Q: What does PBE+U give for GdTiO3Cl (space group C2/m)?
A: The lattice constant a is 9.871 Å, the lattice constant b is 3.947 Å, the lattice constant c is 10.08 Å and the β of the conventional cell is 106.3 °.

Task: estimate the PBE result for ordered Zr0.5Ti0.5Si (space group Pmn21) (under biaxial strain of +0.8% in the (010) plane).
Answer: lattice constant a 3.757 Å, lattice constant b 6.728 Å, lattice constant c 5.225 Å, density 4.910 g/cm³, mean distance to the nearest neighbour 2.558 Å and shortest distance from Zr to its first shell of neighbours 2.721 Å

Task: estimate the PBE result for YScSi2O7 (space group C2) (ordering with C2 symmetry, 100% of pairs unlike).
Answer: lattice constant a 6.750 Å, lattice constant b 8.775 Å, lattice constant c 4.736 Å, density 3.654 g/cm³ and mean distance to the nearest neighbour 1.741 Å

Task: estimate the PBE result for Pb2TiNbO6 (space group P4/mmm).
Answer: lattice constant a 4.030 Å, lattice constant c 8.057 Å, density 8.262 g/cm³ and mean distance to the nearest neighbour 2.157 Å

In experiments on SnSe (alpha-SnSe, GeS type, orthorhombic Pnma), a = 11.502, b = 4.153, c = 4.443 Å (Pnma setting, powder x-ray diffraction, on the paper's own axes). In experiments on unstrained SnSe (Pnma), the density is 6.13 g/cm³.
Task: estimate the rev-vdW-DF2 result for orthorhombic SnSe (space group Pnma) ([100] axis strained uniaxially by +1.5%).
Answer: lattice constant a 11.85 Å, lattice constant b 4.210 Å, lattice constant c 4.411 Å, density 5.966 g/cm³, mean distance to the nearest neighbour 2.783 Å and shortest distance from Se to its first shell of neighbours 2.783 Å

Q: What does r2SCAN give for B3P2As (space group Cmc21)?
A: The lattice constant a is 3.246 Å, the lattice constant b is 16.88 Å, the lattice constant c is 5.386 Å, the density is 3.810 g/cm³ and the mean distance to the nearest neighbour is 1.972 Å.

Measurements on HoMn6Sn6 (P6/mmm) find a = 5.528, c = 9.018 Å.
Task: estimate the PBE result for HoMn6Sn6 (space group P6/mmm).
Answer: lattice constant a 5.446 Å and lattice constant c 8.977 Å

Task: estimate the PBEsol result for Ti3Co3Ge2Si (space group P-6).
Answer: lattice constant a 6.033 Å, lattice constant c 3.726 Å, density 6.982 g/cm³, mean distance to the nearest neighbour 2.397 Å, shortest distance from Co to its first shell of neighbours 2.289 Å and longest distance from Co to its first shell of neighbours 2.677 Å

Task: estimate the r2SCAN+rVV10 result for WPtS4 (space group P2/m).
Answer: lattice constant a 5.444 Å, lattice constant b 3.411 Å, lattice constant c 6.187 Å, density 7.333 g/cm³, mean distance to the nearest neighbour 2.400 Å and β of the conventional cell 91.69 °

Task: estimate the PBE result for Ni3Al4 (space group C2/m) (+0.5% uniaxial strain along [001]).
Answer: lattice constant a 11.36 Å, lattice constant b 3.880 Å, lattice constant c 4.824 Å, density 4.659 g/cm³, mean distance to the nearest neighbour 2.419 Å and shortest distance from Ni to its first shell of neighbours 2.400 Å

As measured, CsF (Fm-3m) has a = 6 Å (rock-salt) and a density of 4.64 g/cm³ (single crystal).
Q: What does PBE give for rock-salt CsF (space group Fm-3m)?
A: The lattice constant a is 6.113 Å, the density is 4.418 g/cm³ and the mean distance to the nearest neighbour is 3.056 Å.

Task: estimate the PBEsol result for InGa6As7 (space group R3m) (P = 6 GPa).
Answer: lattice constant a 3.943 Å, lattice constant c 67.82 Å, density 5.769 g/cm³, mean distance to the nearest neighbour 2.400 Å, shortest distance from In to its first shell of neighbours 2.505 Å and longest distance from In to its first shell of neighbours 2.557 Å

Task: estimate the r2SCAN result for PbSiGe2 (space group P1).
Answer: lattice constant a 4.154 Å, lattice constant b 7.220 Å, lattice constant c 7.328 Å, density 6.086 g/cm³ and mean distance to the nearest neighbour 2.484 Å

Task: estimate the PBEsol result for Cu3In2GaSe6 (space group P-4m2) (under biaxial strain of -0.5% in the (001) plane).
Answer: lattice constant a 4.023 Å, lattice constant c 17.18 Å, density 5.755 g/cm³, mean distance to the nearest neighbour 2.429 Å, shortest distance from Se to its first shell of neighbours 2.382 Å and longest distance from Se to its first shell of neighbours 2.606 Å

Q: What does PBEsol give for Li7TaO6 (space group R3) ([1-100] axis strained uniaxially by -0.75%)?
A: The lattice constant a is 5.504 Å, the lattice constant c is 14.58 Å, the density is 4.218 g/cm³, the mean distance to the nearest neighbour is 1.914 Å, the shortest distance from Ta to its first shell of neighbours is 1.985 Å and the longest distance from Ta to its first shell of neighbours is 2.030 Å.

Task: estimate the PBEsol result for GeScInSe4 (space group I-4m2) ([001] axis strained uniaxially by -3%).
Answer: lattice constant a 5.501 Å, lattice constant c 10.61 Å, density 5.670 g/cm³, mean distance to the nearest neighbour 2.644 Å, shortest distance from In to its first shell of neighbours 2.697 Å and longest distance from In to its first shell of neighbours 2.750 Å

Q: What does PBEsol give for NiPtAg6Cu8 (space group Pm)?
A: The lattice constant a is 4.666 Å, the lattice constant b is 2.706 Å, the lattice constant c is 17.34 Å, the density is 10.73 g/cm³, the mean distance to the nearest neighbour is 2.571 Å and the β of the conventional cell is 94.78 °.

Q: What does r2SCAN give for ordered Hf0.5Zr0.5O2 (space group I41/a) ([001] axis strained uniaxially by +1%)?
A: The lattice constant a is 5.061 Å, the lattice constant c is 10.51 Å, the density is 8.236 g/cm³, the mean distance to the nearest neighbour is 2.048 Å, the shortest distance from O to its first shell of neighbours is 2.042 Å and the longest distance from O to its first shell of neighbours is 2.079 Å.

Q: What does PBE give for ordered Mg0.5Cd0.25Zn0.25Se (space group Pm) ([100] axis strained uniaxially by +1%)?
A: The lattice constant a is 6.981 Å, the lattice constant b is 4.216 Å, the lattice constant c is 7.302 Å, the density is 4.190 g/cm³, the mean distance to the nearest neighbour is 2.556 Å and the shortest distance from Se to its first shell of neighbours is 2.499 Å.

Experiment gives CsGa7 (R-3m) a = 6.62, c = 29.045 Å.
Task: estimate the PBEsol result for CsGa7 (space group R-3m).
Answer: lattice constant a 6.645 Å, lattice constant c 28.84 Å, density 5.609 g/cm³, mean distance to the nearest neighbour 2.719 Å and shortest distance from Ga to its first shell of neighbours 2.552 Å

Task: estimate the PBEsol result for Sc2InN3 (space group C2/m).
Answer: lattice constant a 5.569 Å, lattice constant b 9.641 Å, lattice constant c 5.537 Å, density 5.854 g/cm³, mean distance to the nearest neighbour 2.235 Å and β of the conventional cell 109.7 °

Q: What does PBEsol give for ordered Ga0.5Al0.5As (space group P3m1)?
A: The lattice constant a is 4.000 Å, the lattice constant c is 13.16 Å, the density is 4.490 g/cm³ and the mean distance to the nearest neighbour is 2.453 Å.

Measurements on ErS (Fm-3m) find a density of 8.38 g/cm³.
Task: estimate the PBE result for ErS (space group F-43m).
Answer: lattice constant a 6.222 Å, density 5.497 g/cm³, mean distance to the nearest neighbour 2.694 Å, shortest distance from Er to its first shell of neighbours 2.694 Å and longest distance from Er to its first shell of neighbours 2.694 Å

Task: estimate the PBE+D3(BJ) result for Mo3ReS8 (space group Pmm2) (under biaxial strain of -2% in the (010) plane).
Answer: lattice constant a 3.071 Å, lattice constant b 12.17 Å, lattice constant c 5.343 Å, density 6.075 g/cm³, mean distance to the nearest neighbour 2.384 Å and shortest distance from S to its first shell of neighbours 2.368 Å